Calculated properties

Measurements on Sr3(PO4)2 (R-3m) find a highest zone-centre phonon of 1071 cm⁻¹ (powder, Raman). r²SCAN predicts that α-Sr3(PO4)2 (R-3m) has an ω_max(Γ) without LO-TO splitting of 1070 1/cm, a phonon frequency ω of the strongest Raman-active mode with 700 < ω < 1400 cm⁻¹ of 951 1/cm, a Raman efficiency of the most intense line between 700 and 1400 cm⁻¹ of 58.5 10⁻⁹ per cm and steradian, a combined scattering efficiency of all Raman peaks from 700 to 1400 cm⁻¹ (longitudinal optical phonons omitted) of 75.8 10⁻⁹ per cm and steradian and an area of the most intense Raman band in the 700–1400 cm⁻¹ range as a percentage of the full-spectrum area of 46 %.